First-principles data

Formula  Symmetry  System  Functional  Remark  Result  experimental value
NiBr2  R-3m  two-dimensional crystal, 3 ML  LDA  -  ionization potential 6.04 eV  -
Mn3Ir2Al3  P-6m2  Zn substituting for Al (9-fold site), 16.7% Zn  optB88-vdW  doubtful: the average over energy may be far from the value at the Fermi level itself, and can even change the other way  spin polarisation near the Fermi level -15.84 %  -
Ba3HfPb2O9  P4/mmm  neutral Ba vacancy (site 1 of 2), 30-atom cell  r²SCAN  -  mean outward shift of the defect site's first shell of neighbours 0.103 Å; largest shift of a host atom 0.201 Å  -
Ba2SrPt3Sb3  R32  -  PET-MAD-S 1.6 (machine-learned potential)  -  volume 29.0 Å³/atom  -
CdHg3Te4  Pmm2  Ga_Hg (site 1 of 4), sublattice concentration 1/12  r2SCAN+D3(BJ)  doubtful  substitution energy 0.02 eV  -
RbAu(110) surface  Pm-3m  film 17.8 angstroms in thickness  TPSS  -  electron affinity 2.64 eV  -
SnGe3I8  R-3m  two-dimensional crystal, 2 ML  rVV10  -  calculated smallest direct gap 2.013 eV  -
VCoSi(100) surface  Pnma  film 11.8 angstroms in thickness  GGA-PBEsol  -  mean distance to the nearest neighbour 2.306 Å; distance between the film's outermost nuclei 11.56 Å; shortest distance between two atoms 2.207 Å  -
wurtzite GaAs(10-10) surface  P63mc  film 10.4 angstroms in thickness  HSE06@PBE  -  ionization potential 5.23 eV  GaAs (F-43m): ionisation energy = 5.4 eV
HfZrO4  P21/m  -  GGA-PBEsol  -  volume 11.0 Å³/atom  -
K2La2Zr3SnO12  I4mm  -  GGA-PBE  doubtful  hole mass (harmonic mean over directions) 1.394 m_e  -
Rb2Pd3Se4  Fddd  -  PET-OMAD-S (machine-learned potential)  -  formation energy -0.71 eV/atom  -
orthorhombic BaCl2(001) surface  -  film 18.7 angstroms in thickness  PBEsol+D3  -  calculated smallest direct gap 5.177 eV  -
WMoS2Se2  P3m1  -  HSE  -  calculated widest gap near the Fermi level 1.201 eV; calculated gap between filled and empty levels 1.201 eV  WMoS2Se2 (alloy, P63/mmc): optical gap = 1.74 eV (nanostructure, UV-Vis absorbance)
K3RbPd6Te8  C2  -  GGA-PBE  -  formation energy -0.63 eV/atom  -
W4S7Te  Cm  two-dimensional crystal, 2 ML  WC  doubtful  electron affinity 4.68 eV  -
Al2BN3  -  sheet  revPBE+D3(BJ)  -  highest zone-centre vibration of the computed cell 1126 cm⁻¹  -
SrPbTi2O6  I-42m  -  SevenNet-0 (machine-learned potential)  -  highest zone-centre vibration of the computed cell 774.0 cm⁻¹  -
Th3P4-type Hf3N4  -  neutral Li_i, 28-atom cell, N-rich growth conditions  GGA-PBEsol  -  formation energy 3.97 eV  -
CuFeCl4  C2/m  sheet, 2 layers  rev-vdW-DF2  -  mean distance to the nearest neighbour 2.393 Å; height between the outermost atoms 8.694 Å; mean spacing of the layers 5.795 Å  -
HfO2  -  (100) film, about 10 Å thick  GGA-PBE  -  ionization potential 7.00 eV  -
anosovite-type Ta3N5(001) surface  -  film 5.1 angstroms in thickness  HSE06@PBE  -  electron affinity 3.97 eV  -
WSeTe  P63mc  two-dimensional crystal, 1-layer  LDA  doubtful  ionization potential 5.53 eV  -
MgCd2ZnSe4  I-4  neutral Mg_Zn, 32-atom simulation cell, with respect to the elemental phases  PBEsol+D3  doubtful: it includes the strain energy of another functional's geometry  formation energy -1.52 eV  -